DFT results

Within DFT-PBE, CsTaF₆ (caesium hexafluorotantalate) (P6₃mc) is found to have a density of 2.32 g/cm³, an energy above competing phases of 34 meV/atom and a cohesive energy of 5.24 eV/atom. Within DFT-r2SCAN, SrGa₂Te₄ (Cccm) is found to have a volume of 34 Å³/atom. In experiments on SrGa2Te4 (Cccm), the volume is 32.54 Å³/atom (diffraction). Within r2SCAN+U, RaFeO₃ (C2/m) is found to have a formation energy of -2.1 eV/atom. Na₂PtS₃ (C2/m) was studied in HSEsol, where its volume equals 19 Å³/atom. MnVO₃ (R3c) was studied in DFT-PBE, where its largest atomic moment equals 3.25 μB, its magnetisation equals 0.00 T, its size of the spin polarisation at Fermi level equals 0.0 % and its lead of parallel spins over the best other order equals -56.6 meV per magnetic atom. RbCoF₄ (P4/mmm) was studied in r2SCAN+U, where its formation energy equals -2.5 eV/atom. Within DFT-r2SCAN, NiSn3 (Cmce) is found to have a density of 8.08 g/cm³, an energy above competing phases of 85 meV/atom, a cohesive energy of 3.63 eV/atom and a states at Fermi level of 0.36 per eV per atom. Tb3Ga2 (I4/mcm) was studied in DFT-r2SCAN, where its formation energy equals -0.6 eV/atom. LuPdIn (P6̄2m) (NM calculation) was studied in DFT-r2SCAN, where its density equals 10.58 g/cm³, its cohesive energy equals 4.47 eV/atom and its states at Fermi level equals 0.699 per eV per atom. Within DFT-PBE, LaCo₂ (P6/mmm) is found to have a shear modulus of 32 GPa and a Young's modulus of 86 GPa. Within DFT-r2SCAN, Mn₂Ni₂GeSb (P4̄m2) is found to have a largest atomic moment of 3.79 μB, a magnetisation of 0.91 T, a size of the spin polarisation at Fermi level of 35 % and a lead of parallel spins over the best other order of 154 meV per magnetic atom. Within DFT-r2SCAN, NiO(OH) (R-3m) is found to have a density of 4.54 g/cm³, an energy above competing phases of 14 meV/atom, a cohesive energy of 4.22 eV/atom and a states at Fermi level of 0.44 per eV per atom. In experiments on NiO(OH) (β), the density is 4.62 g/cm³ (powder, X-ray diffraction). hexagonal Gd2O2S (P-3m1) was studied in DFT-r2SCAN, where its density equals 7.33 g/cm³, its energy above competing phases equals -119 meV/atom and its cohesive energy equals 6.76 eV/atom. In the lab, it shows a density of 7.34 g/cm³. TcO₂ (technetium(IV) oxide) (Pbcn) was studied in DFT-r2SCAN, where its largest atomic moment equals 0.60 μB, its magnetisation equals 0.00 T and its lead of parallel spins over the best other order equals -62 meV per magnetic atom. Li₃TaO₄ (trilithium tantalate) (P6₃mc) was studied in DFT-r2SCAN, where its electronic permittivity by r2SCAN equals 2.93. Ni₂PdO₄ (Fd3̄m) (double counting: fixed, kelvin: 600) was studied in PBEsol+DMFT at 600 K with a fixed double counting, where its magnetic ions' share of the states at the poorer edge of the gap by DMFT, taken as 0 if there is no gap or a wide band sets it equals 0.0 %. MnCl₂ (manganous chloride) (I4̄2d) (double counting: following, kelvin: 600) was studied in PBEsol+DMFT at 600 K, where its magnetic ions' share of the states at the poorer edge of the gap by DMFT, taken as 0 if there is no gap or a wide band sets it equals 0.0 % and its mean lasting moment of the Mn atoms by DMFT equals 4.9 μB. Sc2MgZnSi2 (Immm) was studied in DFT-r2SCAN, where its formation energy equals -0.6 eV/atom. YRuCdH₆ (F4̄3m) was studied in DFT-r2SCAN, where its formation energy equals -0.3 eV/atom. Within r2SCAN+U+rVV10, MoBr₂F (Cmcm) is found to have a formation energy of -1.4 eV/atom. Within r2SCAN+rVV10, FeGaGe (P4/nmm) is found to have a net magnetic moment of 0.0 μB/atom. Within r2SCAN+rVV10, Y(CO3)(OH)·H2O (Cc) is found to have a computed band gap of 5.8 eV. Within r2SCAN+U+rVV10, MgTiSeCl3 (P-3m1) is found to have a density of 3.17 g/cm³ and an energy above competing phases of 12 meV/atom. Within DFT-r2SCAN, petedunnite (CaZnSi₂O₆) (C2/c) is found to have a density of 3.85 g/cm³, an energy above competing phases of 10 meV/atom and a cohesive energy of 5.87 eV/atom.